| Formula | Symmetry | Case | Functional | Result | experiment |
|---|---|---|---|---|---|
| hexagonal La₂PtP₂ | P6₃/mmc | - | PBEsol | near-Fermi-level density of states (DOS, window half-width ≈ 0.2 eV) 0.331 states/eV per atom | - |
| tetragonal Co₂PtNi | P4/mmm | -1.6% (001) biaxial strain | PBEsol+SOC | near-Fermi-level density of states (DOS, window half-width ≈ 0.2 eV) 1.024 states/eV per atom; highest spin moment of any atom 1.727 μB; maximum absolute m_orb over all atomic sites 0.088 μB | - |
| Cd3SbBr3 | Pm-3m | - | WC | near-Fermi-level density of states (DOS, window half-width ≈ 0.2 eV) 0.181 states/eV per atom | - |
| orthorhombic AgCu₂ | Cmcm | shear strain of +1.5% between the [100] and [010] directions | AM05 | near-Fermi-level density of states (DOS, window half-width ≈ 0.2 eV) 0.301 states/eV per atom | - |
| Y4Hf3 | I4/mmm | - | LDA | near-Fermi-level density of states (DOS, window half-width ≈ 0.2 eV) 1.449 states/eV per atom | - |
| trigonal Mo₂Ru₃ | P3m1 | ε_[0001] = +1.5%, uniaxial | PBEsol | near-Fermi-level density of states (DOS, window half-width ≈ 0.2 eV) 0.918 states/eV per atom; energy difference ΔE with respect to the unstrained lattice 4.605 meV atom⁻¹; σ_uniaxial (tensile > 0) 7.000 GPa | - |
| Co2Al3 | I4/mmm | - | r2SCAN | near-Fermi-level density of states (DOS, window half-width ≈ 0.2 eV) 0.268 states/eV per atom; spin polarization near E_F 55.08 %; highest spin moment of any atom 0.741 μB | - |
| ZrV2Se6 | P-31m | - | rev-vdW-DF2 | near-Fermi-level density of states (DOS, window half-width ≈ 0.2 eV) 0.636 states/eV per atom; spin polarization near E_F 63.29 %; highest spin moment of any atom 1.086 μB | - |
| Ta3TiV2Pt2 | I4mm | - | r2SCAN | near-Fermi-level density of states (DOS, window half-width ≈ 0.2 eV) 0.827 states/eV per atom | - |
| Mg3Pd4Cd2 | P-3m1 | on the lattice of Mg3Pd4In2 | vdW-DF-cx | near-Fermi-level density of states (DOS, window half-width ≈ 0.2 eV) 0.355 states/eV per atom | - |
| monoclinic Y₃CoTe | P2₁/m | shear strain of +1.5% between the [010] and [100] directions | r2SCAN+rVV10 | near-Fermi-level density of states (DOS, window half-width ≈ 0.2 eV) 0.636 states/eV per atom | - |
| Ni3Fe | Pmmm | - | HSE06 | near-Fermi-level density of states (DOS, window half-width ≈ 0.2 eV) 0.382 states/eV per atom; spin polarization near E_F -46.11 %; highest spin moment of any atom 3.378 μB; ΔE relative to Pm3̄m 91.68 meV atom⁻¹ | Ni3Fe (Pm-3m): ordered moment = 2.97 μB (for Fe, neutron diffraction) |